Simulation summary

fluorite zirconia by revPBE (remark: without LO-TO splitting) -> highest Γ-point phonon frequency 540 cm^-1; vs expt.: ZrO2 (monoclinic, P21/c): highest zone-centre phonon = 753 cm⁻¹ (powder, Raman spectroscopy)
cubic ytterbium [Fm-3m, No. 225] by revPBE -> volume 37.8 A^3/atom; vs expt.: Yb (P63/mmc): volume = 41.63 Å³/atom (diffraction)
monoclinic molybdenum oxydichloride [C2/m, No. 12] by B3LYP (remark: it relaxed far from the starting structure) -> Mo spin moment 0.73 μ_B
orthorhombic K4Nb2S11 [Pca21, No. 29] by vdW-DF2 -> unit-cell parameter a 13.546 angstrom, b 7.526 angstrom, lattice parameter c 18.523 angstrom; vs expt.: a = 13.107, b = 7.471, c = 17.966 Å (293 K, diffraction, on the paper's own axes)
triclinic Ba2B10O17 [P-1, No. 2], single point on the r2SCAN geometry by LAK -> calculated band gap 6.36 eV
Nb2AlC MAX phase [P63/mmc] by BLYP -> longitudinal acoustic velocity (vL) 6.90 km/s, transverse sound velocity vt 4.07 km/s, Debye characteristic temperature 541 K; vs expt.: longitudinal speed of sound = 7.12 km/s (by ultrasonic pulse echo, on a polycrystal), transverse speed of sound = 4.31 km/s (by ultrasonic pulse echo, on a polycrystal), Debye temperature = 577 K (211 MAX phase, from elastic constants)
CaFeSi2O6 [C2/c] by rVV10 -> net magnetic moment μ 0.40 μB per atom
B1 sodium fluoride by AM05 -> longitudinal acoustic velocity (vL) 5.54 km/s, transverse sound velocity vt 3.32 km/s, Debye characteristic temperature 466 K; vs expt.: longitudinal speed of sound = 5.67 km/s (298 K), transverse speed of sound = 3.34 km/s (rock salt, polycrystal), Debye temperature = 492 K (cubic, single crystal)
Ti2Ag [I4/mmm] by DFT (r2SCAN) -> ΔEf -0.05 eV per atom; vs expt.: formation enthalpy = -6.901 kJ/mol (powder, direct synthesis calorimetry)
rhombohedral indium hydroxide [R-3, No. 148], single point on the r2SCAN geometry by QSGW -> calculated band gap 7.17 eV; vs expt.: In(OH)3 (Im-3): band gap = 5.17 eV
rock-salt BaTe [Fm-3m] by hybrid DFT (HSE06) -> volume 43.8 A^3/atom; vs expt.: volume = 42.62 Å³/atom (diffraction)
orthorhombic Ba2HgS5 [Pnma, No. 62] by r2SCAN0 -> unit-cell parameter a 12.206 angstrom, b 8.712 angstrom, lattice parameter c 8.420 angstrom; vs expt.: a = 12.19, b = 8.677, c = 8.371 Å (293 K, diffraction, on the paper's own axes)